{"compound": "Rh3V", "space_group": "P6_3/mmc, no. 194", "measured": "Rh3V (Pm-3m): volume = 13.55 Å³/atom (diffraction)", "method": "r2SCAN meta-GGA", "mean atomic volume [Å³ per atom]": 13.4}
{"compound": "Mg3Rh2Cu", "space_group": "P4/mmm", "method": "PET-OMAD-S (machine-learned potential)", "mean atomic volume [Å³ per atom]": 14.7}
{"compound": "In5Mg3Pt4", "space_group": "P-43m, no. 215", "method": "r2SCAN+rVV10", "mean atomic volume [Å³ per atom]": 21.0}
{"compound": "MoN2Zn", "space_group": "P6_3/mmc, no. 194", "system": "under biaxial strain of +0.75% in the (10-10) plane", "method": "DFT-LDA", "mean atomic volume [Å³ per atom]": 9.6}
{"compound": "α-quartz SiO2", "space_group": "P3221", "system": "at 4 GPa", "measured": "SiO2 (P3221) at ambient pressure: volume = 12.57 Å³/atom (diffraction)", "method": "Vashishta (force field)", "mean atomic volume [Å³ per atom]": 11.5}
{"compound": "Li2InAlS2Se2", "space_group": "P1", "method": "rev-vdW-DF2", "mean atomic volume [Å³ per atom]": 23.1}
{"compound": "AuNbTi", "space_group": "P4/nmm, no. 129", "system": "uniaxial strain ∥ [100]: +2.4%", "method": "r2SCAN+rVV10", "mean atomic volume [Å³ per atom]": 17.2}
{"compound": "SiS2", "space_group": "P42/nmc", "measured": "SiS2 (I-42d): volume = 21.34 Å³/atom (diffraction)", "method": "PET-OMAD-S+D3(BJ) (machine-learned potential)", "mean atomic volume [Å³ per atom]": 19.3}